DFT results

When Sr$_{2}$Co$_{3}$Ge (space group R$\bar{3}$m, #166) is calculated with DFT (r2SCAN) (remark: doubtful: it relaxed to a cell whose proportions differ from the given one's by over 8%; without LO-TO splitting), the top optical phonon is 189 cm⁻¹.
When ScAlN$_{2}$ (space group P4/nmm, #129) (at 1.5 GPa) is calculated with SOGGA (remark: without LO-TO splitting), the top optical phonon is 774 cm⁻¹.
We ran GAM on ZrV$_{4}$Mo (space group F$\bar{4}$3m, #216) (remark: without LO-TO splitting) and found that its top optical phonon is 365 cm⁻¹.
When Mg$_{2}$LaZn$_{2}$ (space group I4/mmm, #139) (-3% biaxial strain in the (110) plane, other dimensions held) is calculated with SevenNet-l3i5 (machine-learned potential) (remark: without LO-TO splitting), the top optical phonon is 260 cm⁻¹.
When H6MnNa3 (space group R-3) (under biaxial strain of -2.4% in the (11-20) plane) is calculated with HSEsol (remark: without LO-TO splitting), the top optical phonon is 1829 cm⁻¹.
We ran DFT (r2SCAN) on CaMnF$_{6}$ (space group R$\bar{3}$, #148) (remark: doubtful: it relaxed to a cell whose proportions differ from the given one's by over 8%; without LO-TO splitting) and found that its top optical phonon is 631 cm⁻¹.
We ran PBEsol+D3(BJ)+SOC on BaMgPH (space group P6$_{3}$mc, #186) (-3% biaxial strain in the (0001) plane) (remark: without LO-TO splitting) and found that its top optical phonon is 1195 cm⁻¹.
We ran DFT (PBEsol) on wurtzite zinc oxide (-0.8% biaxial strain in the (11-20) plane) (remark: without LO-TO splitting) and found that its top optical phonon is 538 cm⁻¹. In the lab, unstrained ZnO (P63mc) shows a highest zone-centre phonon of 551.7 cm⁻¹ (single crystal, 10 K, inelastic neutron scattering).
When La$_{2}$AgIn$_{3}$ (space group P3m1, #156) (at 1.5 GPa) is calculated with DFT (PBEsol) (remark: without LO-TO splitting), the top optical phonon is 163 cm⁻¹.
When Cd$_{3}$Y$_{6}$Al$_{2}$In (space group Immm, #71) is calculated with DFT (PBEsol) (remark: without LO-TO splitting), the top optical phonon is 237 cm⁻¹.
We ran DFT (PBEsol) on Sr$_{2}$Rh$_{2}$GeSi (space group P4mm, #99) (remark: without LO-TO splitting) and found that its top optical phonon is 351 cm⁻¹.
When Al$_{3}$PAs$_{2}$ (space group I$\bar{4}$m2, #119) (+0.8% biaxial strain in the (110) plane) is calculated with PET-OMat-S+D3(BJ) (machine-learned potential) (remark: without LO-TO splitting), the top optical phonon is 431 cm⁻¹.
We ran r2SCAN+rVV10 on NbMoSeTe$_{3}$ (space group P3m1, #156) (+3% biaxial strain in the (0001) plane) (remark: without LO-TO splitting) and found that its top optical phonon is 275 cm⁻¹.
We ran DFT (r2SCAN) on BaCaF$_{4}$ (space group I4$_{1}$/amd, #141) (on the lattice of SrCaF4) (remark: without LO-TO splitting) and found that its top optical phonon is 426 cm⁻¹.
When BaLa$_{2}$Se$_{3}$ (space group P$\bar{3}$m1, #164) (+3.6% shear strain between [11-20] and [0001]) is calculated with PET-MAD-S 1.6 (machine-learned potential) (remark: without LO-TO splitting), the top optical phonon is 182 cm⁻¹.
We ran DFT (r2SCAN) on Rb$_{4}$ZnSb$_{2}$ (space group R$\bar{3}$m, #166) (remark: without LO-TO splitting) and found that its top optical phonon is 282 cm⁻¹.